First-principles data

| Formula | Space group | System | experiment | Method | Calculated band-gap energy [eV] |
|---|---|---|---|---|---|
| monoclinic Cd5SeTe4 | C2/m | - | Cd5SeTe4 (alloy, F-43m): band gap 1.43 eV (photoluminescence) | PBE | 0.00 |
| orthorhombic MoTa2CN2 | Amm2 | - | - | PBE | 0.00 |
| tetragonal IrRe3 | I4/mmm | -1% biaxial strain in the (001) plane | - | PBE | 0.00 |
| Co2Cu2Al | Imm2 | - | - | optB88-vdW | 0.00 |
| orthorhombic Zn3MgO4 | Amm2 | - | Zn3MgO4 (alloy, P63mc): band gap 3.83 eV (film, optical absorption) | PBE0@PBE | 3.86 |
| hcp Os | - | +3% biaxial strain in the (11-20) plane, other dimensions held | unstrained Os (P63/mmc): band gap 0 eV (a metal, no gap) | PBE | 0.00 |
| tetragonal TaFeBa2O6 | P4/mmm | +3% shear strain between [001] and [110] | - | LDA+U | 0.00 |
| VZrSe4 | - | sheet | - | LDA | 0.00 |